DFT results

[DFT (PBEsol)] Al3Pd2NiY3 (space group P-6): cell volume per atom = 18.8 Å^3/atom
[DFT (PBEsol)] SnZnHgSeS3 (space group P1): cell volume per atom = 24.5 Å^3/atom
[SevenNet-l3i5 (machine-learned potential)] SnMnSr2O6 (space group P-3m1): cell volume per atom = 14.7 Å^3/atom
[DFT (PBE)] SnHf3C4 (space group P-43m): cell volume per atom = 16.3 Å^3/atom
[r2SCAN meta-GGA] NbHfO4 (space group I4_1/a): cell volume per atom = 11.0 Å^3/atom
[SevenNet-l3i5 (machine-learned potential)] Sn2PbSi5 (space group Pm): cell volume per atom = 27.1 Å^3/atom
[PET-OMat-S (machine-learned potential)] Ni2PtCo3Fe2 (space group Fmm2): cell volume per atom = 11.7 Å^3/atom
[r2SCAN meta-GGA] B1 lead selenide: cell volume per atom = 29.5 Å^3/atom; vs measured: volume = 28.71 Å³/atom (diffraction)
[DFT (PBEsol)] Cu3Au-type AuAg3: cell volume per atom = 16.7 Å^3/atom
[AM05] ordered Hf0.5Zr0.5O2 (space group P2_1): cell volume per atom = 11.1 Å^3/atom
[SevenNet-0 (machine-learned potential)] Hf3Ti3NiAl2 (space group Amm2): cell volume per atom = 18.0 Å^3/atom
[PET-OMAD-S (machine-learned potential)] Re3N (space group P-6m2): cell volume per atom = 12.1 Å^3/atom
[rigid-ion Morse (force field)] TiZr2Si3O12 (space group P2): cell volume per atom = 15.6 Å^3/atom
[PET-MAD-S 1.6+D3(BJ) (machine-learned potential)] BiSbTe3 (space group P2/m): cell volume per atom = 34.0 Å^3/atom
[DFT (PBE)] ordered Ge0.25Sn0.75O2 (space group Immm): cell volume per atom = 11.9 Å^3/atom
[SevenNet-0 (machine-learned potential)] NiPtGe2 (space group P2_1/m): cell volume per atom = 15.2 Å^3/atom
[DFT-LDA] NbTaScLaO8 (space group C2): cell volume per atom = 11.8 Å^3/atom
[DFT-LDA] Cd3ZnSe2S2 (space group Pmm2): cell volume per atom = 24.4 Å^3/atom
[SevenNet-0 (machine-learned potential)] ordered Ba0.5Ca0.5NbO3 (space group P4/mmm): cell volume per atom = 13.8 Å^3/atom
[TPSS] cubic HgCsCl3: cell volume per atom = 31.3 Å^3/atom; vs measured: volume = 32.20 Å³/atom (diffraction)
[revPBE] CuAu-ordered GaAs0.5P0.5: cell volume per atom = 23.0 Å^3/atom
[DFT (PBE)] Al5Ni2 (space group R-3m): cell volume per atom = 14.3 Å^3/atom
[SevenNet-0 (machine-learned potential)] high-temperature clinoenstatite (magnesium metasilicate): cell volume per atom = 11.2 Å^3/atom; vs measured: MgSiO3 (Pbca): volume = 10.42 Å³/atom (diffraction)
[SevenNet-0 (machine-learned potential)] NbVC2 (space group P4/mmm): cell volume per atom = 10.3 Å^3/atom
[rVV10] PtPdSe4O10 (space group P-1): cell volume per atom = 14.8 Å^3/atom
[DFT (PBE)] Cd2PCl (space group P3m1): cell volume per atom = 29.2 Å^3/atom
[DFT (PBE)] ordered Hf0.5Zr3.5C3N (space group C2/m): cell volume per atom = 12.8 Å^3/atom
[MACE-MPA-0 (machine-learned potential)] LiCuInGaO4 (space group P3m1): cell volume per atom = 12.8 Å^3/atom
[DFT (PBEsol)] CdCaC2O6 (space group R-3): cell volume per atom = 11.8 Å^3/atom
[EAM (force field)] L21 AlCu2Zr: cell volume per atom = 15.2 Å^3/atom
[DFT (PBEsol)] copper tantalum selenide (space group P-43m): cell volume per atom = 22.0 Å^3/atom
[r2SCAN meta-GGA] PbZn6La2Si3 (space group P-6m2): cell volume per atom = 19.6 Å^3/atom